{"formula": "CaMn2As2", "sg": "P-3m1", "case": "+3% biaxial strain in the (0001) plane", "xc": "HSE06", "remark": "not the ground state", "magnetic moment [Bohr magnetons per atom]": 2.00}
{"formula": "BaSr4N2Se2", "sg": "C2/m", "xc": "r2SCAN+D3(BJ)", "directionally averaged hole effective mass (harmonic mean) [mₑ]": 1.401}
{"formula": "delafossite copper(I) aluminate", "sg": "R-3m", "case": "(10-10) plane strained biaxially by +1.5%", "xc": "HSE06+BSE", "E_b^exc of the direct-exciton ground state [eV]": 0.710, "energy of the lowest optically active exciton [eV]": 3.577, "n(589 nm) with excitonic effects": 2.458}
{"formula": "TlPF6", "sg": "R-3m", "xc": "r2SCAN", "remark": "without LO-TO splitting", "highest optical phonon frequency at Γ [cm⁻¹]": 797}
{"formula": "cesium hexafluoroscandate (Cs3ScF6)", "sg": "I4/m", "xc": "r2SCAN", "crystal density [g/cc]": 4.226, "average distance from each atom to its closest neighbor [Å]": 2.310, "lattice parameter along the a axis [Å]": 6.679, "c [Å]": 9.824, "average nearest-neighbor distance around Cs (CN = 6) [Å]": 3.054}
{"formula": "TiBr3", "sg": "R-3", "xc": "r2SCAN+D3(BJ)", "average volume per atom [Å³ per atom]": 28.1, "observed": "volume 28.21 Å³/atom (diffraction)"}
{"formula": "Al2TeSe4", "sg": "I4/m", "case": "(001) plane strained biaxially by +2%", "xc": "PBEsol", "average volume per atom [Å³ per atom]": 26.0}
{"formula": "HfGaAl", "sg": "Imma", "xc": "PET-OMat-S (machine-learned potential)", "arithmetic mean of the Voigt and Reuss shear moduli [GPa]": 77.24, "Young's modulus E in the Hill approximation [GPa]": 190.2, "isotropic Poisson ratio (VRH)": 0.231, "polycrystalline longitudinal sound velocity [km/s]": 4.980, "transverse sound velocity v_t of the polycrystalline aggregate [km/s]": 2.945, "Debye temperature Θ_D from the average sound velocity [K]": 377.0}
{"formula": "Pb3HgTe4", "sg": "C2/m", "xc": "optB86b-vdW", "remark": "doubtful: it includes the strain energy of another functional's geometry", "formation energy [eV atom⁻¹]": -0.27}
{"formula": "Ba2RuZnO6", "sg": "Fm-3m", "case": "under uniaxial strain of +2% in the [111] direction, other dimensions fixed", "xc": "PBEsol+SOC", "remark": "not the ground state", "N(E) within ~0.2 eV of E_F [states/eV per atom]": 0.524, "maximum local spin moment [μB]": 1.189, "largest absolute orbital contribution to an atom's magnetic moment [μB]": 0.062}
{"formula": "ZrNb2", "sg": "Cmcm", "xc": "PBEsol", "average volume per atom [Å³ per atom]": 18.9}
{"formula": "CaNi4O8", "sg": "R-3m", "case": "uniaxial strain ∥ [0001]: -1.5%", "xc": "HISS", "theoretical band gap [eV]": 2.28}